Calculated properties

We ran DFT (r2SCAN) on cubic NiGe [No. 198] and found that its cell volume per atom is 12.7 Å³/atom. Experiment gives NiGe (Pnma) a volume of 13.40 Å³/atom (diffraction). We ran DFT (r2SCAN) on tetragonal Hf2MnIr [No. 123] and found that its cell volume per atom is 16.4 Å³/atom. We ran MACE-MPA-0 (machine-learned potential) on orthorhombic RuIr5 [No. 65] and found that its cell volume per atom is 14.3 Å³/atom. When orthorhombic ZnCd3SSe2Te [No. 38] is calculated with DFT (r2SCAN), the cell volume per atom is 27.7 Å³/atom. We ran DFT (r2SCAN) on monoclinic Rb2TeBr4I2 [No. 12] and found that its cell volume per atom is 39.2 Å³/atom. When rhombohedral Cs3Rb2AuBi2 [No. 166] is calculated with BEEF-vdW, the cell volume per atom is 49.6 Å³/atom. When MoCo8 [I4/mmm] is calculated with DFT (r2SCAN) (remark: doubtful), the cell volume per atom is 11.3 Å³/atom. When orthorhombic Hf3TiIn [No. 63] is calculated with DFT-PBEsol, the cell volume per atom is 20.4 Å³/atom. We ran PET-OMat-S (machine-learned potential) on tetragonal Sc5Sb4Se [No. 87] and found that its cell volume per atom is 24.6 Å³/atom. When orthorhombic RuWO5 [No. 51] is calculated with DFT (r2SCAN), the cell volume per atom is 12.9 Å³/atom. When hexagonal Cu12Al3Sn [No. 187] is calculated with PET-OMat-S (machine-learned potential), the cell volume per atom is 12.9 Å³/atom. When monoclinic CuIn3 [No. 11] is calculated with DFT-PBEsol, the cell volume per atom is 21.1 Å³/atom. We ran DFT (r2SCAN) on orthorhombic ZnTe [No. 59] and found that its cell volume per atom is 30.9 Å³/atom. Experiment gives ZnTe (F-43m) a volume of 28.22 Å³/atom (diffraction). When Ni6Co5Al [Immm] is calculated with MACE-MPA-0 (machine-learned potential), the cell volume per atom is 11.1 Å³/atom. When monoclinic Pd2Au2Ag3 [No. 12] is calculated with DFT-PBEsol, the cell volume per atom is 16.1 Å³/atom. When monoclinic Ca2LaSbO6 [No. 14] is calculated with DFT-PBEsol, the cell volume per atom is 13.9 Å³/atom. We ran hybrid DFT (HSE06) on rhombohedral Zn3Al4Ga [No. 166] and found that its cell volume per atom is 16.1 Å³/atom. We ran DFT-PBEsol on monoclinic Cd3Zn2SeTe2S2 [No. 6] and found that its cell volume per atom is 26.6 Å³/atom. When rhombohedral IrF3 [No. 167] is calculated with SevenNet-l3i5 (machine-learned potential), the cell volume per atom is 12.8 Å³/atom. As measured, it has a volume of 12.13 Å³/atom (diffraction). When cubic CsRbNaYCl6 [No. 216] is calculated with SevenNet-0 (machine-learned potential), the cell volume per atom is 32.0 Å³/atom. We ran DFT-PBEsol on hexagonal Ta2NiAl3 [No. 194] and found that its cell volume per atom is 14.5 Å³/atom. We ran DFT-PBEsol on tetragonal Ti2TaFe [No. 139] (remark: doubtful: it relaxed to a cell whose proportions differ from the given one's by over 8%) and found that its cell volume per atom is 14.8 Å³/atom. When monoclinic Zr4Ga2BC [No. 10] is calculated with DFT-PBEsol, the cell volume per atom is 16.9 Å³/atom. We ran hybrid DFT (HSE06) on orthorhombic AgInSbS4 [No. 74] and found that its cell volume per atom is 23.2 Å³/atom. We ran PET-OMat-S (machine-learned potential) on NaCl-type PuAs and found that its cell volume per atom is 25.1 Å³/atom. We ran DFT (r2SCAN) on hexagonal Sc3Zn4Si2 [No. 189] and found that its cell volume per atom is 16.4 Å³/atom. We ran DFT (r2SCAN) on tetragonal Ta8VCrC8 [No. 83] and found that its cell volume per atom is 11.9 Å³/atom. When ScGe2 [Fddd] is calculated with DFT-PBEsol, the cell volume per atom is 19.2 Å³/atom. When monoclinic ordered Pt2Ge0.2Si0.8 [No. 12] is calculated with DFT (r2SCAN), the cell volume per atom is 15.7 Å³/atom. When monoclinic Pd2InGa2 [No. 8] is calculated with DFT (r2SCAN), the cell volume per atom is 17.5 Å³/atom. When orthorhombic CoSn4 [No. 68] is calculated with PET-OMat-S (machine-learned potential), the cell volume per atom is 22.9 Å³/atom. We ran PET-MAD-S 1.6 (machine-learned potential) on tetragonal HfZr4C4 [No. 87] and found that its cell volume per atom is 14.5 Å³/atom.